First-principles data

CrNb₂N₃ (space group P6̄m2); DFT-PBEsol; density 7.978 g/cm3; average nearest-neighbor distance 2.122 angstrom; unit cell dimension a 2.914 angstrom; cell length c 15.84 angstrom; average Cr-site bond length (6 nearest neighbors) 2.075 angstrom
Ga₂PAs (space group P3m1); DFT-PBE; density 4.579 g/cm3; average nearest-neighbor distance 2.419 angstrom; unit cell dimension a 3.966 angstrom; cell length c 13.06 angstrom; average Ga-site bond length (4 nearest neighbors) 2.436 angstrom
CdMg (space group P-6m2); DFT-PBE; density 5.125 g/cm3; average nearest-neighbor distance 3.046 angstrom; unit cell dimension a 3.271 angstrom; cell length c 4.781 angstrom; average Mg-site bond length (12 nearest neighbors) 3.159 angstrom
PdCo5Al6 (space group C2/m); DFT-PBEsol; density 6.621 g/cm3; average nearest-neighbor distance 2.449 angstrom; unit cell dimension a 8.129 angstrom; lattice constant b 5.716 angstrom; cell length c 6.411 angstrom; interaxial angle β in the conventional cell 108.6 deg
ReWSe₃Te (space group P3m1); rev-vdW-DF2; density 9.289 g/cm3; average nearest-neighbor distance 2.571 angstrom; unit cell dimension a 3.413 angstrom; cell length c 13.02 angstrom; average Re-site bond length (6 nearest neighbors) 2.526 angstrom
Cd₃ZnO₄ (space group Pm3̄m); DFT-PBE; density 7.479 g/cm3; average nearest-neighbor distance 2.348 angstrom; unit cell dimension a 4.697 angstrom; average Zn-site bond length (6 nearest neighbors) 2.348 angstrom
B2 NiAl; DFT-PBEsol; density 6.067 g/cm3; average nearest-neighbor distance 2.479 angstrom; unit cell dimension a 2.862 angstrom; average Al-site bond length (8 nearest neighbors) 2.479 angstrom; vs observed: density = 5.86 g/cm³, a = 2.89 Å (β, cP2)
SbTe (space group P6₃/mmc), initial structure: wurtzite; DFT-PBEsol; density 5.551 g/cm3; average nearest-neighbor distance 3.036 angstrom; unit cell dimension a 5.259 angstrom; cell length c 6.229 angstrom; minimum pair distance r_min around Sb sites 3.036 angstrom
SnPbSrBaO₆ (space group I4̄); DFT-PBE; density 7.144 g/cm3; average nearest-neighbor distance 2.224 angstrom; unit cell dimension a 5.907 angstrom; cell length c 8.618 angstrom; average Pb-site bond length (6 nearest neighbors) 2.201 angstrom
In₄SeS₃ (space group P3̄m1), P3̄m1 ordering, 0% unlike pairs; r2SCAN+D3(BJ); density 4.838 g/cm3; average nearest-neighbor distance 2.552 angstrom; unit cell dimension a 3.908 angstrom; cell length c 32.93 angstrom
GeSiO4 (space group C2/m); DFT-PBEsol; density 4.771 g/cm3; average nearest-neighbor distance 1.802 angstrom; unit cell dimension a 9.439 angstrom; lattice constant b 3.625 angstrom; cell length c 7.230 angstrom; interaxial angle β in the conventional cell 112.0 deg
Al₂SeS (space group Pmn2₁); DFT-PBEsol; density 2.826 g/cm3; average nearest-neighbor distance 2.368 angstrom; unit cell dimension a 3.697 angstrom; lattice constant b 9.403 angstrom; cell length c 5.579 angstrom; average Al-site bond length (4 nearest neighbors) 2.426 angstrom
face-centered cubic ruthenium metal; DFT (LDA); density 12.77 g/cm3; average nearest-neighbor distance 2.649 angstrom; unit cell dimension a 3.746 angstrom; average Ru-site bond length (12 nearest neighbors) 2.649 angstrom; vs observed: Ru (hcp, P63/mmc): density = 12.41 g/cm³ (298 K, uncertain)
NiTaNbMo3 (space group Cmm2); DFT (LDA); density 11.50 g/cm3; average nearest-neighbor distance 2.586 angstrom; unit cell dimension a 3.211 angstrom; lattice constant b 4.287 angstrom; cell length c 13.02 angstrom; average Ni-site bond length (14 nearest neighbors) 2.757 angstrom
BaI2 (space group P-62m); PBE+D3(BJ); density 5.309 g/cm3; average nearest-neighbor distance 3.528 angstrom; unit cell dimension a 9.101 angstrom; cell length c 5.117 angstrom; minimum pair distance r_min around Ba sites 3.434 angstrom; vs observed: a = 9.147, c = 5.173 Å (anti-Fe2P type, powder, high-pressure form); BaI2 (orthorhombic, Pnma): density = 5.15 g/cm³ (298 K)
Sn₂TiZrTe₈ (space group P2/m); PBE+D3(BJ); density 6.528 g/cm3; average nearest-neighbor distance 2.845 angstrom; unit cell dimension a 6.286 angstrom; lattice constant b 3.864 angstrom; cell length c 14.64 angstrom; interaxial angle β in the conventional cell 91.94 deg
Sc₄Y₃N₇ (space group R3̄m), R3̄m ordering, 43% unlike pairs; DFT-r2SCAN; density 5.059 g/cm3; average nearest-neighbor distance 2.318 angstrom; unit cell dimension a 3.306 angstrom; cell length c 56.66 angstrom
Ni₂Co₂GeSi₃ (space group Pm); DFT-PBEsol; density 6.817 g/cm3; average nearest-neighbor distance 2.270 angstrom; unit cell dimension a 5.228 angstrom; lattice constant b 3.140 angstrom; cell length c 5.818 angstrom; interaxial angle β in the conventional cell 90.31 deg
AlCu₂Ni (space group R3m); DFT-PBEsol; density 7.428 g/cm3; average nearest-neighbor distance 2.472 angstrom; unit cell dimension a 2.622 angstrom; cell length c 23.96 angstrom; average Ni-site bond length (12 nearest neighbors) 2.544 angstrom
Ga₃InSe₄ (space group P3m1); PBE+D3(BJ); density 5.170 g/cm3; average nearest-neighbor distance 2.514 angstrom; unit cell dimension a 3.829 angstrom; cell length c 16.18 angstrom; average Se-site bond length (3 nearest neighbors) 2.525 angstrom
NaCl-type thallous bromide; DFT-PBE; density 6.122 g/cm3; average nearest-neighbor distance 3.378 angstrom; unit cell dimension a 6.757 angstrom; average Br-site bond length (6 nearest neighbors) 3.378 angstrom; vs observed: TlBr (Fm-3m): a = 6.56 Å (film); TlBr (Pm-3m): density = 7.5 g/cm³ (298 K)
Nb₂ZrPb₃O₉ (space group Pmm2); DFT-PBE; density 8.193 g/cm3; average nearest-neighbor distance 2.158 angstrom; unit cell dimension a 4.116 angstrom; lattice constant b 12.43 angstrom; cell length c 4.132 angstrom; average Nb-site bond length (5 nearest neighbors) 2.050 angstrom
Sn₂CTe₆ (space group C222); DFT-PBEsol; density 4.468 g/cm3; average nearest-neighbor distance 2.471 angstrom; unit cell dimension a 6.879 angstrom; lattice constant b 14.14 angstrom; cell length c 7.756 angstrom; average distance from the Te site to the atoms in its nearest-neighbour shell 2.504 angstrom
TiSrO₂Se (space group Pmm2); DFT (LDA); density 4.908 g/cm3; average nearest-neighbor distance 2.158 angstrom; lattice constant b 4.804 angstrom; average Sr-site bond length (2 nearest neighbors) 2.946 angstrom